rock-salt PbSe by DFT-PBEsol → lattice parameter along the a axis 6.093 Å [lab value: a = 6.124 Å (halite, 298 K)]
cubic LiZnN (No. 216) by BEEF-vdW → calculated VBM–CBM gap 0.54 eV [lab value: band gap 1.98 eV (photoacoustic spectroscopy)]
cubic Cs2SnI6 (No. 225) by RPBE (remark: the highest of several) → zone-center LO phonon frequency 156 cm-1
orthorhombic CsCuZrS3 (No. 63) by r2SCANh → ΔEf -1.54 eV per atom
body-centered orthorhombic BeH2 by r2SCAN0 → calculated direct band gap 7.79 eV
sanmartinite (ZnWO4) by r2SCANh → lattice parameter along the a axis 4.669 Å, cell length b 5.712 Å, cell length c 4.901 Å, angle between the a and c axes 90.59 deg [lab value: a = 4.68, b = 5.712, c = 4.933 Å (wolframite, powder x-ray diffraction, on the paper's own axes)]
D03 Fe3Si by AM05 → local spin moment on Fe 2.47 μB [lab value: ordered moment 1.35 μB (DO3 ordered, for Fe, polarized neutron diffraction)]
C15 Laves phase CeIr2 by DFT (LDA) → local spin moment on Ce 0.00 μB
tetragonal BaWO4 by rVV10 → atomic volume 17.0 Å^3/atom
cubic NbC by DFT (LDA) → Γ-point TO mode frequency 551 cm-1 [lab value: zone-centre TO phonon 17 THz (zone-centre optical mode, TO and LO not distinguished)]
mullite-type Bi2Fe4O9 by revTPSS → atomic volume 13.5 Å^3/atom [lab value: volume 13.43 Å³/atom (diffraction)]
monoclinic TaCl5 (No. 12) by vdW-DF-cx → atomic volume 27.6 Å^3/atom [lab value: volume 26.38 Å³/atom (193 K, diffraction)]
AlAs, on the r2SCAN structure by PBEsol-1/2 → calculated direct band gap 3.16 eV [lab value: smallest direct gap 3.0 eV (298 K)]
Pt (Fm-3m) by AM05 → atomic volume 14.9 Å^3/atom [lab value: volume 15.09 Å³/atom (diffraction)]
orthorhombic Ag2VI3O11 (No. 61) by revPBE → lattice parameter along the a axis 7.363 Å, cell length b 37.412 Å, cell length c 8.759 Å
monoclinic Na7Co2O6 (No. 15) by DFT-PBE → atomic volume 14.7 Å^3/atom [lab value: volume 14.47 Å³/atom (diffraction)]